Simulation summary

compound	space group	case	lab value	theory	remark	result
NbSe3	P21/m, monoclinic	-	volume 21.30 Å³/atom (diffraction)	AM05	-	V/N 22.6 Å³/atom
hexagonal ZnS	-	at the r2SCAN geometry	band gap 3.91 eV (2H, 2 K, gap at Gamma)	DD-r2SCANH with spin-orbit coupling	-	calculated energy band gap 4.00 eV
wurtzite CdS	P63mc, hexagonal	-	refractive index 2.44 (single crystal, at 633 nm, light polarisation listed as parallel, [100] acoustic wave), size of the birefringence 0.017 (single crystal, at 1400 nm)	PBE0	of the electrons alone, at long wavelengths	refractive index 2.25; n_max − n_min 0.0136
GdAlO3 perovskite	-	-	-	r2SCAN+D4	-	elastic tensor component C33 402 GPa; elastic tensor component C44 150 GPa; elastic tensor component C66 162 GPa
EuCdGeSe4	Ama2, orthorhombic	-	a = 10.752, b = 10.627, c = 6.674 Å (293 K, X-ray diffraction, on the paper's own axes)	vdW-DF3-opt2	-	a 10.624 angstrom; unit-cell edge length b 10.458 angstrom; length of lattice vector c 6.702 angstrom
chalcopyrite AgGaSe2	-	-	C33 70.7 GPa (inelastic neutron scattering), C44 21.2 GPa (inelastic neutron scattering), C66 24.7 GPa (inelastic neutron scattering)	r2SCAN0	-	elastic tensor component C33 70.0 GPa; elastic tensor component C44 23.8 GPa; elastic tensor component C66 28.0 GPa
CrSi	P213, cubic	-	-	MS2	-	spin moment per Cr atom 1.06 μ_B
rock-salt TbN	-	-	formation enthalpy -332 kJ/mol (rock salt)	r2SCAN0	-	formation energy -1.95 eV per atom
MnSiO3 clinopyroxene	-	-	-	r2SCAN+D3	D3 may have made this false	elastic tensor component C33 127 GPa; elastic tensor component C44 55.8 GPa; elastic tensor component C66 54.8 GPa
rock-salt NaCl	Fm-3m	on the r2SCAN structure	band gap 8.8 eV (single crystal, approximate, from Wannier-Mott exciton series limit)	DD-r2SCANH	-	calculated smallest direct gap 8.90 eV
A15 Nb3Pb	-	-	formation enthalpy -41.6 kJ/mol, or -0.1078 eV/atom (high-temperature direct synthesis calorimetry)	r2SCANh	-	formation energy -0.02 eV per atom
Lu2O3	Ia-3	-	a = 10.39 Å (D5_3 (bixbyite type), diffraction)	r2SCAN+D4	-	a 10.338 angstrom
HgCdSBr	Cmmm, orthorhombic	-	-	HSE	-	a 9.829 angstrom; unit-cell edge length b 17.587 angstrom; length of lattice vector c 5.370 angstrom
Be4B	P4/nmm, tetragonal	-	a = 3.38, c = 7.06 Å (295 K)	rVV10	-	a 3.341 angstrom; length of lattice vector c 6.979 angstrom
stibnite Sb2S3	Pnma	-	-	BLYP	it relaxed far from the starting structure; the highest polar mode's	zone-center transverse-optic mode frequency ωTO 327 cm-1
B2 CsBr	-	-	refractive index 1.709 (single crystal, at 500 nm, 298 K)	r2SCAN+D3	of the electrons alone, at long wavelengths	refractive index 1.71; n_max − n_min 0.000